Formula & Symmetry & System & Functional & Computed VBM–CBM gap [eV] & experimental value \\
\hline
Ga2AlSb3 & P3m1 & - & r²SCAN & 0.61 & - \\
tetragonal BeZnO2 & I-42d & (110) facet, film thickness 4.6 Å & HSE06@PBE & 4.39 & - \\
BN & F-43m & - & HSE & 5.79 & band gap = 6.5 eV (cubic, 300 K) \\
rhombohedral Li4NCl & R-3m & - & GGA-PBEsol & 1.72 & - \\
MgGeTi2O6 & R3 & - & GW (G0W0 from PBEsol) & 2.67 & - \\
gamma-GaSe & R3m & sheet, 2 layers & r²SCAN+D4 & 2.05 & GaSe (R3m): band gap = 2.3 eV (film, doped, 3 layers, 77 K, Scanning tunnelling spectroscopy) \\
Mo2S3Se & Cm & sheet, 1 layer & r²SCAN+rVV10 & 1.82 & Mo2S3Se (alloy, P63/mmc): optical gap = 1.79 eV (1 layer, photoluminescence) \\
rhombohedral BAlP2 & R3m & (11-20) facet, film thickness 7.0 Å & HSE & 1.51 & - \\